DFT (r2SCAN) run on BaZnOS [P63mc] finished: mean atomic volume = 21.5 Å^3/atom [measured: BaZnOS (Cmcm): volume 19.47 Å³/atom (240 K, diffraction)]
DFT (r2SCAN) run on 4H hexagonal Ag finished: mean atomic volume = 17.3 Å^3/atom [measured: volume 18.04 Å³/atom (diffraction)]
DFT (r2SCAN) run on IrPt2B2 [R-3m] finished: mean atomic volume = 12.1 Å^3/atom
DFT (r2SCAN) run on TiBaRa2O5 [P4/mmm] finished: mean atomic volume = 17.5 Å^3/atom
r2SCAN+rVV10 run on Mo5SiB2 T2 phase finished: mean atomic volume = 12.5 Å^3/atom [measured: volume 12.46 Å³/atom (diffraction)]
DFT (r2SCAN) run on RhTmSi3 [I4mm] finished: mean atomic volume = 16.5 Å^3/atom
r2SCAN+rVV10 run on Sc2Po3 [R-3m] finished: mean atomic volume = 32.3 Å^3/atom
DFT (r2SCAN) run on L12 Pt3Zn [Pm-3m] finished: mean atomic volume = 14.8 Å^3/atom [measured: volume 14.75 Å³/atom (diffraction)]
r2SCAN+rVV10 run on ScMgNaBr6 [C2] finished: mean atomic volume = 28.2 Å^3/atom
DFT (r2SCAN) run on Pb4SF6 [P-43m] finished: mean atomic volume = 19.8 Å^3/atom
DFT (r2SCAN) run on KB4O6Br [P3] finished: mean atomic volume = 20.5 Å^3/atom
r2SCAN+rVV10 run on ReCuO4 [P2/c] finished: mean atomic volume = 10.7 Å^3/atom
DFT (r2SCAN) run on Ca3SiO4I2 [P-1] finished: mean atomic volume = 22.1 Å^3/atom
r2SCAN+rVV10 run on cubic Ca3PCl3 finished: mean atomic volume = 25.8 Å^3/atom [measured: volume 26.22 Å³/atom (diffraction)]
r2SCAN+rVV10 run on BiPdLa [P63/mmc] finished: mean atomic volume = 26.3 Å^3/atom
DFT (r2SCAN) run on Na2SbF5 [P1] finished: mean atomic volume = 15.1 Å^3/atom
DFT (r2SCAN) run on LaVO4 [P21/c] finished: mean atomic volume = 13.9 Å^3/atom [measured: volume 13.91 Å³/atom (diffraction)]
DFT (r2SCAN) run on UPS [P4/nmm] finished: mean atomic volume = 20.0 Å^3/atom [measured: volume 19.34 Å³/atom (diffraction)]
DFT (r2SCAN) run on Pd9B [P-1] finished: mean atomic volume = 14.3 Å^3/atom
DFT (r2SCAN) run on SmNiSb [P63/mmc] finished: mean atomic volume = 22.0 Å^3/atom
DFT (r2SCAN) run on antiperovskite SnFe3C finished: mean atomic volume = 12.1 Å^3/atom
r2SCAN+D4 run on moncheite (PtTe2) finished: mean atomic volume = 25.1 Å^3/atom [measured: volume 24.43 Å³/atom (diffraction)]
DFT (r2SCAN) run on Y2GaH2 [P-3m1] finished: mean atomic volume = 17.2 Å^3/atom
r2SCAN+rVV10 run on Cu2SiSe3 [Cc] finished: mean atomic volume = 20.4 Å^3/atom
r2SCAN+rVV10 run on BaPbSnF6 [Cmcm] finished: mean atomic volume = 18.5 Å^3/atom
DFT (r2SCAN) run on Cs2TiO3 [Cmcm] finished: mean atomic volume = 23.4 Å^3/atom
r2SCAN+D4 run on PtTe4 [C2/m] finished: mean atomic volume = 31.2 Å^3/atom
r2SCAN+rVV10 run on CuKO2 [Cmcm] finished: mean atomic volume = 16.8 Å^3/atom [measured: volume 17.39 Å³/atom (diffraction)]
DFT (r2SCAN) run on Mg2TiTa3O12 [Cmm2] finished: mean atomic volume = 11.3 Å^3/atom
vdW-DF3-opt2 run on La2GeI2 [R-3m] finished: mean atomic volume = 36.7 Å^3/atom [measured: volume 37.51 Å³/atom (diffraction)]
DFT (r2SCAN) run on Ga2Nb2Ti4C5 [P-3m1] finished: mean atomic volume = 12.3 Å^3/atom
r2SCAN+rVV10 run on ZrGeSb [P4/nmm] finished: mean atomic volume = 21.0 Å^3/atom